First-principles data

A Na substitutional on Al (Na_{Al}) in D0a AlCu3 (doped with 12.5% sodium) was studied in r2SCAN meta-GGA, where its cell parameter a equals 4.207 angstrom, its unit-cell edge length b equals 5.168 angstrom, its c-axis lattice parameter equals 4.499 angstrom, its average distance from the dopant site to its 12 nearest neighbors equals 2.660 angstrom and its relative change in mean atomic volume equals 1.538 %.
Within r2SCAN meta-GGA, a C substitutional on O (C_{O}) in rhombohedral V2O3 (on 1 of 24 sublattice sites) is found to have a cell parameter a of 4.969 angstrom, a c-axis lattice parameter of 13.99 angstrom, an average distance from the dopant site to its 4 nearest neighbors of 1.960 angstrom and a relative change in mean atomic volume of -0.237 %.
Ta substituting for Lu in Lu2Sn2O7 (Fd-3m) (1 in 8) was studied in DFT (PBEsol), where its cell parameter a equals 10.27 angstrom, its average distance from the dopant site to its 8 nearest neighbors equals 2.255 angstrom and its relative change in mean atomic volume equals -0.552 %.
Within r2SCAN meta-GGA, a Ca substitutional on Zr (Ca_{Zr}) in t-ZrO2 (on 1 of 16 sublattice sites) is found to have a cell parameter a of 3.632 angstrom, a c-axis lattice parameter of 5.197 angstrom, an average distance from the dopant site to its 4 nearest neighbors of 2.286 angstrom and a relative change in mean atomic volume of 1.101 %.
A S substitutional on P (S_{P}) (site 2 of 3) in Cu4P3Se4 (P-1) (on 1 of 12 sublattice sites) was studied in r2SCAN meta-GGA, where its cell parameter a equals 6.412 angstrom, its unit-cell edge length b equals 7.057 angstrom, its c-axis lattice parameter equals 10.82 angstrom, its average distance from the dopant site to its 4 nearest neighbors equals 2.396 angstrom and its relative change in mean atomic volume equals 0.549 %.
Within r2SCAN meta-GGA, Pt2Hf2Sc (P4/mbm) is found to have a cell parameter a of 7.571 angstrom and a c-axis lattice parameter of 3.400 angstrom.
Within r2SCAN meta-GGA, SnGe8Si3 (C2) is found to have a cell parameter a of 5.679 angstrom, a unit-cell edge length b of 17.03 angstrom and a c-axis lattice parameter of 5.679 angstrom.
A P substitutional on Se (P_{Se}) (site 5 of 5) in Hf4S2Se5Te (Pm) (on 1 of 10 sublattice sites) was studied in r2SCAN+D3(BJ), where its cell parameter a equals 6.500 angstrom, its unit-cell edge length b equals 3.702 angstrom, its c-axis lattice parameter equals 12.56 angstrom, its average distance from the dopant site to its 3 nearest neighbors equals 2.507 angstrom and its relative change in mean atomic volume equals -1.406 %.
Within r2SCAN meta-GGA, Pd2Au5Zn (Pbam) is found to have a cell parameter a of 5.748 angstrom, a unit-cell edge length b of 11.47 angstrom and a c-axis lattice parameter of 3.973 angstrom.
Within DFT (PBEsol), Hf substituting for Zr in ScZr2Al (P4/mmm) (1 in 16) is found to have a cell parameter a of 4.323 angstrom, a c-axis lattice parameter of 4.332 angstrom, an average distance from the dopant site to its 12 nearest neighbors of 3.052 angstrom and a relative change in mean atomic volume of -0.135 %.
Sn5La2 (P2/m) was studied in DFT (PBEsol), where its cell parameter a equals 4.642 angstrom, its unit-cell edge length b equals 4.695 angstrom and its c-axis lattice parameter equals 17.54 angstrom.
Within r2SCAN meta-GGA, Si substituting for Ge (5-fold site) in Ca2Zn4AlGe3 (P-4m2) (1 in 12) is found to have a cell parameter a of 4.169 angstrom, a c-axis lattice parameter of 10.82 angstrom, an average distance from the dopant site to its 5 nearest neighbors of 2.488 angstrom and a relative change in mean atomic volume of -0.372 %.
Measurements on V3Ag2S6Te (P-62m) find a = 5.535, c = 8.025 Å (293 K, X-ray diffraction). V3Ag2S6Te (P-62m) was studied in r2SCAN meta-GGA, where its cell parameter a equals 5.531 angstrom, its c-axis lattice parameter equals 8.043 angstrom, its mass density equals 5.366 g cm⁻³, its mean distance to the closest neighbouring atom equals 2.400 angstrom and its smallest interatomic separation equals 2.338 angstrom.
Ag substituting for Ni (next to 4 Fe, 4 Ni and 4 Zn) in FeNi4Zn3 (P4/mmm) (12.5% Ag) was studied in r2SCAN meta-GGA, where its cell parameter a equals 2.653 angstrom, its c-axis lattice parameter equals 13.61 angstrom, its average distance from the dopant site to its 12 nearest neighbors equals 2.665 angstrom and its relative change in mean atomic volume equals 3.731 %.
HfMnAs2O8 (I-4m2) was studied in r2SCAN meta-GGA (remark: not the ground state), where its cell parameter a equals 6.750 angstrom and its c-axis lattice parameter equals 6.133 angstrom.
Rh4YCaGe4 (P4/mmm) was studied in r2SCAN meta-GGA, where its cell parameter a equals 4.128 angstrom and its c-axis lattice parameter equals 10.34 angstrom.